Q: What does r2SCAN+D3(BJ) give for Se2S (No. 4)?
A: The volume is 26.9 Å³ per atom.

Task: estimate the DFT-r2SCAN result for TaRu (No. 74).
Answer: volume 15.9 Å³ per atom
Experiment gives TaRu (P4/mmm) a volume of 15.79 Å³/atom (diffraction).

Task: estimate the DFT-r2SCAN result for Pb2SnS3 (No. 59) (biaxially strained by -0.5% in the (001) plane).
Answer: volume 26.3 Å³ per atom

Task: estimate the r2SCAN+D3(BJ) result for C38H22 (No. 14) (at p = 2 GPa) (remark: doubtful: the cell isn't fully relaxed).
Answer: volume 9.1 Å³ per atom
Experiment gives C38H22 (P21/c) at ambient pressure a volume of 10.64 Å³/atom (173 K, diffraction).

Task: estimate the DFT-r2SCAN result for Cu4Cd3GeBi4 (P-43m).
Answer: volume 22.3 Å³ per atom

Q: What does DFT-PBEsol give for Zr3Ru2Cu (No. 123)?
A: The volume is 16.9 Å³ per atom.

Q: What does DFT-HSE06 give for FePdNi (No. 12) (remark: doubtful: it relaxed to a cell whose proportions differ from the given one's by over 8%)?
A: The volume is 13.2 Å³ per atom.

Q: What does HSE03 give for BaNiPb2 (No. 63)?
A: The volume is 28.3 Å³ per atom.

Task: estimate the DFT-PBEsol result for InAl3BAs5 (No. 160).
Answer: volume 22.1 Å³ per atom

Task: estimate the SevenNet-l3i5 (machine-learned potential) result for ScPb2TaO6 (No. 87).
Answer: volume 13.7 Å³ per atom

Q: What does rev-vdW-DF2 give for Ta2WMoSe8 (No. 187) (+1.6% axial strain in the [11-20] direction)?
A: The volume is 21.5 Å³ per atom.

Q: What does DFT-PBEsol give for Lu2Si2S7 (C2/m)?
A: The volume is 23.0 Å³ per atom.

Q: What does rev-vdW-DF2 give for V2TiS4Se2 (No. 156)?
A: The volume is 19.0 Å³ per atom.

Q: What does PET-MAD-S 1.6 (machine-learned potential) give for Cd3BeS2Te2 (Pmm2)?
A: The volume is 26.7 Å³ per atom.

Task: estimate the PET-OMat-S+D3(BJ) (machine-learned potential) result for S (P21/c) (-3.6% biaxial strain in the (100) plane).
Answer: volume 22.4 Å³ per atom
Measurements on unstrained S (P21/c) find a volume of 24.30 Å³/atom (diffraction).

Task: estimate the MACE-MPA-0 (machine-learned potential) result for V8Au (No. 139).
Answer: volume 13.8 Å³ per atom

Q: What does HSE12s give for CrGa12 (No. 204)?
A: The volume is 16.4 Å³ per atom.

Q: What does N12 give for CoPtNi2Si5 (Imm2)?
A: The volume is 13.1 Å³ per atom.

Task: estimate the EAM (force field) result for Ti2AuAg (No. 139).
Answer: volume 17.8 Å³ per atom

Q: What does DFT-r2SCAN give for BaTi2O5 (No. 62) (biaxially strained by -0.75% in the (100) plane)?
A: The volume is 13.7 Å³ per atom.
Measurements on unstrained BaTi2O5 (C2) find a volume of 12.70 Å³/atom (293 K, diffraction).

Q: What does r2SCAN+SOC give for La6InGe2 (No. 189)?
A: The volume is 31.0 Å³ per atom.

Q: What does DFT-PBEsol give for CaPd4O8 (No. 166)?
A: The volume is 13.9 Å³ per atom.

Q: What does DFT-HSE06 give for Ba2LaBiO6 (R-3)?
A: The volume is 16.9 Å³ per atom.

Task: estimate the DFT-PBEsol result for CrTe (No. 119) (remark: not the ground state).
Answer: volume 25.1 Å³ per atom
Measurements on CrTe (P63/mmc) find a volume of 21.31 Å³/atom (diffraction).